Experiment gives B4Co4Pr (P42/n) a = 7.085, c = 3.815 Å (298 K). When B₄Co₄Pr (space group P4₂/n, No. 86) is calculated with DFT (PBE), the cell parameter a is 7.083 Å and the c-axis length is 3.793 Å.

When orthorhombic BaBiO$_{2}$Cl (space group Cmcm, #63) (fixed PbBiO$_{2}$Cl cell) is calculated with DFT-LDA, the G$_{Hill}$ is 29.74 GPa and the modulus of elasticity (Hill average) is 80.10 GPa.

In experiments on CdS (P63mc), the band gap is 2.42 eV (bulk). When wurtzite CdS (space group P63mc) is calculated with revPBE+D3(BJ), the calculated min. direct gap is 1.262 eV.

We ran DFT-LDA on a 2D slab of ScTeCl and found that its conduction band minimum below the vacuum level is 5.1 eV.

We ran DFT (PBEsol) on orthorhombic SnGe$_{2}$C$_{3}$ (space group Imm2, #44) and found that its volume is 13 Å³ per atom.

We ran DFT (PBE) on tetragonal W$_{6}$RhPt (space group P4/mmm, #123) and found that its average DOS within approximately ±0.2 eV of the Fermi level is 0.889 states/eV per atom.

When AuPdIn (space group P63/mmc) is calculated with SevenNet-0 (machine-learned potential), the E$_{form}$ is -0.4 eV per atom.

We ran HSEsol on PbFCl-type BaFI and found that its calculated min. direct gap is 4.998 eV.

We ran DFT (PBE) on tetragonal Ba$_{3}$Mn$_{4}$Ge$_{16}$ (space group I4/mmm, #139) and found that its net spin moment is 0.4 μB per atom.

When rhombohedral CaCN$_{2}$ (space group R$\bar{3}$m, #166) (shear strain of +1.5% between the [0001] and [1$\bar{1}$00] directions) is calculated with PET-OMAD-S (machine-learned potential), the E(ε) − E(0) is 0.082 meV atom⁻¹ and the shear stress is 0.099 GPa.

When MnFeRuNi5 (space group Pmm2) is calculated with DFT (PBEsol), the volume is 11 Å³ per atom.

As measured, Ag (Fm-3m) has a volume of 17.05 Å³/atom (293 K, diffraction). We ran DFT (PBEsol) on Ag and found that its volume is 17 Å³ per atom.